Calculated properties

When CuLaS2 (P2_1/c) (+1% uniaxial strain along [010]) is calculated with PBE, the volume is 21.2 Å³/atom. Measurements on unstrained CuLaS2 (P21/c) find a volume of 20.70 Å³/atom (diffraction).